Computed values

Task: estimate the PBE result for a thin film exposing the (0001) face of metallic lead (ca. 15 Å thick, outermost lead exchanged for tin).
Answer: electronic density of states near the Fermi level (within about 0.2 eV) 0.645 states/eV per atom

Q: What does PBE give for KNaPbPN in No. 25?
A: The theoretical density is 3.838 g/cc, the average distance from each atom to its closest neighbor is 2.602 Å, the mean bond length at the N site for 4-fold coordination is 2.394 Å and the mean bond length at the P site for 4-fold coordination is 2.770 Å.

Q: What does PBE give for NiPt$_3$O$_8$ in No. 164 (remark: doubtful: it includes the strain energy of another functional's geometry)?
A: The mixing enthalpy with respect to P$\bar{3}$m1 NiO$_2$ and P$\bar{3}$m1 PtO$_2$ is 12.94 meV per atom.

Q: What does RPBE give for a neutral vacant I site in Li$_2$ClI in No. 166 (pure-element reservoirs, 28-atom supercell) (remark: doubtful: it includes the strain energy of another functional's geometry)?
A: The E$_f$ is 2.74 eV.

Task: estimate the MACE-MPA-0 (machine-learned potential) result for a neutral O vacancy (next to 1 Ti) in Pb2ZrTiO6 in P4mm (30-atom cell, from the pure elements).
Answer: E$_f$ 4.88 eV

Task: estimate the rigid-ion Morse (force field) result for BaSr$_2$Sn$_3$O$_9$ in No. 164.
Answer: compression modulus 155 GPa

Task: estimate the PBE+D3(BJ) result for a 2D sheet of ScSbSeTe$_2$ in No. 160 (2-layer slab) (remark: doubtful).
Answer: vacuum work function 3.27 eV

Q: What does PBE give for the (11$\bar{2}$0) surface plane of NaSn$_2$As$_2$ in No. 166 (4.1-Å-thick slab)?
A: The vacuum work function is 4.22 eV.

Q: What does PBE give for a neutral vacant Cd site (site 5 of 5) in MgCd$_5$S$_3$Se$_3$ in No. 156 (36 atoms per supercell)?
A: The mean radial shift ⟨Δr⟩ of the defect's first neighbours (negative if inward) is -0.025 Å and the maximum change in position of a host atom is 0.264 Å.

Task: estimate the PBEsol result for the (001) surface of YNbO4 in P2/c (10.5 Å film).
Answer: electron affinity (EA) 3.73 eV

Task: estimate the PBEsol result for rhombohedral BaTiO3 in R3m.
Answer: V/N 12.7 Å^3/atom
In the lab, BaTiO3 (R3m) shows a volume of 12.83 Å³/atom (diffraction).

Task: estimate the HSE06 result for SiSn in No. 44.
Answer: calculated min. direct gap 0.682 eV